First-principles data

formula; symmetry; case; functional; calculated band gap [eV]; lab value
orthorhombic Zr2SnGe; Pmc2_1; -; DFT-r2SCAN; 0.00; -
monoclinic Tl2TiCl2Br4; C2/m; (110) surface, film thickness 11.5 Å; HISS+SOC; 3.14; -
hexagonal CaZnPH; P6_3mc; (11-20) surface, film thickness 9.9 Å; HISS; 2.28; -
orthorhombic Ba5SrZrO8; Immm; -; DFT-HSE06; 4.07; -
monoclinic Ba2SiSe2S3; Cm; -; DFT-HSE06; 1.74; -
TaIr; Pmma; (001) surface, 14.4 Å film; r²SCAN+SOC; 0.00; -
trigonal Rh7Pt2; P-31m; (10-10) surface, film thickness 8.1 Å; mBEEF; 0.00; -
orthorhombic WIrCo2; Cmcm; (001) surface, film thickness 8.3 Å; DFT-HSE06; 0.00; -
orthorhombic silver indium disulfide; -; (100) surface, film thickness 10.5 Å; HSEsol; 1.81; bulk AgInS2 (Pna21): band gap = 1.94 eV (powder, diffuse reflectance)
AgFeO2; -; (001) film, about 10 Å thick (on the ordered crystal's own axes), with Cu for the outermost Ag; DFT-r2SCAN; 0.00; -
PdCu2Au4; P4/mmm; -; DFT-PBEsol; 0.00; -
TiIr2Ga; I4/mmm; (100) surface, 8.1 Å film; WC; 0.00; -